First-principles data

compound & space group & system & functional & remark & theoretical band gap [eV] & observed \\
\hline
MoSSe & - & sheet, parallel-stacked bilayer with S in the hollow position & PBE+D3(BJ) & - & 0.8 & - \\
Ruddlesden–Popper Li₂SrNb₂O₇ & No. 139 & - & GGA-PBE & - & 1.6 & - \\
rock-salt scandium mononitride & No. 225 & - & rev-vdW-DF2 & - & 0.0 & band gap = 1.2 eV (rock salt, ARPES) \\
titanium(IV) sulfide (TiS₂) & - & sheet & LDA (VWN) & - & 0.0 & - \\
ScInGaN3 & Imm2 & - & LAK & - & 1.8 & - \\
YScIn & No. 156 & 2/2 superlattice & GGA-PBEsol & - & 0.0 & - \\
Ba₂AsPBr₂ & No. 7 & 2/2 superlattice & GGA-PBEsol & doubtful: the gap is so narrow that the bands may be crossed or inverted & 0.1 & - \\
MoSTe & No. 160 & - & DFT-LDA & - & 0.3 & - \\
stannic oxide (SnO₂) & - & sheet, untwisted bilayer, O over a subsurface O site of the other layer & HSEsol & - & 3.8 & - \\
TiSi₂C₃ & No. 186 & - & PBEsol+SOC & - & 1.1 & - \\
K₂PtS₂ & No. 71 & - & HSE06@PBE & - & 2.4 & - \\
gallium(II) selenide (GaSe) & - & sheet, two monolayers stacked with a 180° twist, selenium above gallium & LDA (VWN) & - & 1.3 & - \\